Simulation summary

Ga$_2$AgAsSe$_2$ (No. 119) was studied in r2SCAN+rVV10, where its bulk over shear modulus equals 2.78, its longitudinal sound speed equals 4.14 km/s, its transverse sound speed equals 2.04 km/s, its mean sound speed equals 2.29 km/s, its Debye temperature equals 237 K and its minimum lattice thermal conductivity equals 0.55 W/(m K).
Rb$_6$Te$_2$O$_9$ (No. 15) was studied in DFT (r2SCAN), where its bulk over shear modulus equals 2.50, its longitudinal sound speed equals 3.30 km/s, its transverse sound speed equals 1.69 km/s, its mean sound speed equals 1.89 km/s, its Debye temperature equals 205 K and its minimum lattice thermal conductivity equals 0.49 W/(m K).
NbTeSe (No. 160) was studied in r2SCAN+rVV10 (remark: metallic, and in good metals electrons carry most of the heat), where its bulk over shear modulus equals 1.56, its longitudinal sound speed equals 3.38 km/s, its transverse sound speed equals 1.99 km/s, its mean sound speed equals 2.20 km/s, its Debye temperature equals 225 K and its minimum lattice thermal conductivity equals 0.48 W/(m K).
Zn$_2$Ba$_3$As$_2$P$_2$ (No. 12) was studied in r2SCAN+rVV10 (remark: metallic, and in good metals electrons carry most of the heat), where its bulk over shear modulus equals 1.60, its longitudinal sound speed equals 4.13 km/s, its transverse sound speed equals 2.41 km/s, its mean sound speed equals 2.67 km/s, its Debye temperature equals 267 K and its minimum lattice thermal conductivity equals 0.56 W/(m K).
Ba$_6$S$_5$ (No. 12) was studied in r2SCAN+rVV10 (remark: metallic, and in good metals electrons carry most of the heat), where its bulk over shear modulus equals 1.68, its longitudinal sound speed equals 3.92 km/s, its transverse sound speed equals 2.26 km/s, its mean sound speed equals 2.51 km/s, its Debye temperature equals 228 K and its minimum lattice thermal conductivity equals 0.44 W/(m K).
Within DFT (r2SCAN), SnAl$_2$Au$_2$ (No. 194) (remark: metallic, and in good metals electrons carry most of the heat) is found to have a bulk over shear modulus of 2.86, a longitudinal sound speed of 4.01 km/s, a transverse sound speed of 1.96 km/s, a mean sound speed of 2.20 km/s, a Debye temperature of 242 K and a minimum lattice thermal conductivity of 0.60 W/(m K).
Within r2SCAN+rVV10, Ta$_2$CTeS (No. 156) (remark: metallic, and in good metals electrons carry most of the heat) is found to have a bulk over shear modulus of 1.44, a longitudinal sound speed of 3.79 km/s, a transverse sound speed of 2.27 km/s, a mean sound speed of 2.51 km/s, a Debye temperature of 288 K and a minimum lattice thermal conductivity of 0.68 W/(m K).
ordered InAs$_{0.25}$P$_{0.75}$ (No. 215) was studied in r2SCAN+rVV10, where its bulk over shear modulus equals 2.09, its longitudinal sound speed equals 4.72 km/s, its transverse sound speed equals 2.55 km/s, its mean sound speed equals 2.85 km/s, its Debye temperature equals 286 K and its minimum lattice thermal conductivity equals 0.62 W/(m K).
Within DFT (r2SCAN), TaSr$_5$N$_5$ (No. 57) is found to have a bulk over shear modulus of 2.11, a longitudinal sound speed of 4.89 km/s, a transverse sound speed of 2.64 km/s, a mean sound speed of 2.94 km/s, a Debye temperature of 328 K and a minimum lattice thermal conductivity of 0.79 W/(m K).
Within DFT (r2SCAN), AuCu$_2$SiSe$_4$ (No. 121) (remark: metallic, and in good metals electrons carry most of the heat) is found to have a bulk over shear modulus of 3.39, a longitudinal sound speed of 3.98 km/s, a transverse sound speed of 1.83 km/s, a mean sound speed of 2.06 km/s, a Debye temperature of 220 K and a minimum lattice thermal conductivity of 0.55 W/(m K).
Pt$_3$Ni$_2$ (No. 2) was studied in DFT (r2SCAN) (remark: metallic, and in good metals electrons carry most of the heat), where its bulk over shear modulus equals 2.79, its longitudinal sound speed equals 4.43 km/s, its transverse sound speed equals 2.18 km/s, its mean sound speed equals 2.45 km/s, its Debye temperature equals 305 K and its minimum lattice thermal conductivity equals 0.86 W/(m K).
Cu3(PO4)2·H2O (C2/c) was studied in DFT (r2SCAN), where its bulk over shear modulus equals 2.31, its longitudinal sound speed equals 6.33 km/s, its transverse sound speed equals 3.32 km/s, its mean sound speed equals 3.71 km/s, its Debye temperature equals 510 K and its minimum lattice thermal conductivity equals 1.5 W/(m K).
La2AgZn4Al3 (P-4m2) was studied in DFT (r2SCAN) (remark: metallic, and in good metals electrons carry most of the heat), where its bulk over shear modulus equals 1.83, its longitudinal sound speed equals 4.73 km/s, its transverse sound speed equals 2.66 km/s, its mean sound speed equals 2.96 km/s, its Debye temperature equals 323 K and its minimum lattice thermal conductivity equals 0.75 W/(m K).
Fe$_2$CaC$_2$ (No. 70) was studied in DFT (r2SCAN) (remark: metallic, and in good metals electrons carry most of the heat), where its bulk over shear modulus equals 2.20, its longitudinal sound speed equals 7.94 km/s, its transverse sound speed equals 4.22 km/s, its mean sound speed equals 4.72 km/s, its Debye temperature equals 632 K and its minimum lattice thermal conductivity equals 1.8 W/(m K).
Ga$_{12}$RhY$_4$ (No. 229) was studied in DFT (r2SCAN) (remark: metallic, and in good metals electrons carry most of the heat), where its bulk over shear modulus equals 1.53, its longitudinal sound speed equals 4.93 km/s, its transverse sound speed equals 2.92 km/s, its mean sound speed equals 3.23 km/s, its Debye temperature equals 364 K and its minimum lattice thermal conductivity equals 0.86 W/(m K).
BaCaSb (P4/nmm) was studied in r2SCAN+rVV10 (remark: metallic, and in good metals electrons carry most of the heat), where its bulk over shear modulus equals 1.57, its longitudinal sound speed equals 3.55 km/s, its transverse sound speed equals 2.09 km/s, its mean sound speed equals 2.31 km/s, its Debye temperature equals 207 K and its minimum lattice thermal conductivity equals 0.39 W/(m K).
Within DFT (r2SCAN), Nb$_3$Cl$_7$ (No. 64) is found to have a bulk over shear modulus of 1.22, a longitudinal sound speed of 3.42 km/s, a transverse sound speed of 2.14 km/s, a mean sound speed of 2.36 km/s, a Debye temperature of 244 K and a minimum lattice thermal conductivity of 0.52 W/(m K).
Within DFT (r2SCAN), K2LiVO4 (C2/m) is found to have a bulk over shear modulus of 2.69, a longitudinal sound speed of 4.69 km/s, a transverse sound speed of 2.34 km/s, a mean sound speed of 2.62 km/s, a Debye temperature of 316 K and a minimum lattice thermal conductivity of 0.86 W/(m K).
ZnIr$_8$ (No. 139) was studied in DFT (r2SCAN) (remark: metallic, and in good metals electrons carry most of the heat), where its bulk over shear modulus equals 1.91, its longitudinal sound speed equals 5.18 km/s, its transverse sound speed equals 2.88 km/s, its mean sound speed equals 3.21 km/s, its Debye temperature equals 394 K and its minimum lattice thermal conductivity equals 1.0 W/(m K).
Within DFT (r2SCAN), Nb4VNi4P4 (I4/m) (remark: metallic, and in good metals electrons carry most of the heat) is found to have a bulk over shear modulus of 1.92, a longitudinal sound speed of 7.11 km/s, a transverse sound speed of 3.94 km/s, a mean sound speed of 4.39 km/s, a Debye temperature of 557 K and a minimum lattice thermal conductivity of 1.5 W/(m K).
AlCu (No. 51) was studied in DFT (r2SCAN) (remark: metallic, and in good metals electrons carry most of the heat), where its bulk over shear modulus equals 1.93, its longitudinal sound speed equals 6.24 km/s, its transverse sound speed equals 3.45 km/s, its mean sound speed equals 3.85 km/s, its Debye temperature equals 487 K and its minimum lattice thermal conductivity equals 1.3 W/(m K).
Within DFT (r2SCAN), In4PdRhSr2 (Amm2, No. 38) (remark: metallic, and in good metals electrons carry most of the heat) is found to have a bulk over shear modulus of 1.97, a longitudinal sound speed of 3.56 km/s, a transverse sound speed of 1.96 km/s, a mean sound speed of 2.18 km/s, a Debye temperature of 224 K and a minimum lattice thermal conductivity of 0.49 W/(m K).
RhCo (No. 187) was studied in DFT (r2SCAN) (remark: metallic, and in good metals electrons carry most of the heat), where its bulk over shear modulus equals 2.15, its longitudinal sound speed equals 6.07 km/s, its transverse sound speed equals 3.25 km/s, its mean sound speed equals 3.63 km/s, its Debye temperature equals 465 K and its minimum lattice thermal conductivity equals 1.3 W/(m K).
Within DFT (r2SCAN), ordered Mg$_{0.5}$Zn$_{0.5}$In (No. 160) (remark: metallic, and in good metals electrons carry most of the heat) is found to have a bulk over shear modulus of 2.86, a longitudinal sound speed of 3.43 km/s, a transverse sound speed of 1.68 km/s, a mean sound speed of 1.88 km/s, a Debye temperature of 200 K and a minimum lattice thermal conductivity of 0.48 W/(m K).
V$_3$SnO$_8$ (No. 8) was studied in r2SCAN+U, where its bulk over shear modulus equals 2.79, its longitudinal sound speed equals 7.31 km/s, its transverse sound speed equals 3.60 km/s, its mean sound speed equals 4.04 km/s, its Debye temperature equals 523 K and its minimum lattice thermal conductivity equals 1.5 W/(m K).
AlDy$_2$ (No. 62) was studied in DFT (r2SCAN) (remark: metallic, and in good metals electrons carry most of the heat), where its bulk over shear modulus equals 1.83, its longitudinal sound speed equals 3.66 km/s, its transverse sound speed equals 2.05 km/s, its mean sound speed equals 2.29 km/s, its Debye temperature equals 229 K and its minimum lattice thermal conductivity equals 0.49 W/(m K).
AlAu$_2$Sr$_2$ (No. 12) was studied in DFT (r2SCAN) (remark: metallic, and in good metals electrons carry most of the heat), where its bulk over shear modulus equals 3.07, its longitudinal sound speed equals 2.84 km/s, its transverse sound speed equals 1.35 km/s, its mean sound speed equals 1.52 km/s, its Debye temperature equals 151 K and its minimum lattice thermal conductivity equals 0.35 W/(m K).
Within r2SCAN+U, PtNiO$_4$ (No. 65) is found to have a bulk over shear modulus of 2.48, a longitudinal sound speed of 5.76 km/s, a transverse sound speed of 2.95 km/s, a mean sound speed of 3.30 km/s, a Debye temperature of 450 K and a minimum lattice thermal conductivity of 1.4 W/(m K).
Experimentally, GeTe (R3m) has a longitudinal speed of sound of 3437 m/s, a transverse speed of sound of 1.8 km/s (polycrystal, resonant ultrasound spectroscopy) and a mean speed of sound of 2.19 km/s (polycrystal, 295 K, ultrasonic pulse-echo). Experimentally, GeTe (rhombohedral, R3m) has a Debye temperature of 215.3 K (ceramic, 300 K, from elastic constants, derived from ultrasonic sound velocities). rock-salt GeTe was studied in r2SCAN+rVV10, where its bulk over shear modulus equals 1.14, its longitudinal sound speed equals 4.32 km/s, its transverse sound speed equals 2.74 km/s, its mean sound speed equals 3.02 km/s, its Debye temperature equals 302 K and its minimum lattice thermal conductivity equals 0.62 W/(m K).
Ta$_4$BSe$_5$ (No. 12) was studied in DFT (r2SCAN) (remark: metallic, and in good metals electrons carry most of the heat), where its bulk over shear modulus equals 1.40, its longitudinal sound speed equals 3.96 km/s, its transverse sound speed equals 2.40 km/s, its mean sound speed equals 2.65 km/s, its Debye temperature equals 293 K and its minimum lattice thermal conductivity equals 0.67 W/(m K).
Within DFT (r2SCAN), Pb2TmSbO6 (C2/m) is found to have a bulk over shear modulus of 2.64, a longitudinal sound speed of 4.90 km/s, a transverse sound speed of 2.46 km/s, a mean sound speed of 2.76 km/s, a Debye temperature of 340 K and a minimum lattice thermal conductivity of 0.94 W/(m K).
Within DFT (r2SCAN), SrCa3Rh (P-1) (remark: metallic, and in good metals electrons carry most of the heat) is found to have a bulk over shear modulus of 1.87, a longitudinal sound speed of 3.53 km/s, a transverse sound speed of 1.97 km/s, a mean sound speed of 2.20 km/s, a Debye temperature of 198 K and a minimum lattice thermal conductivity of 0.38 W/(m K).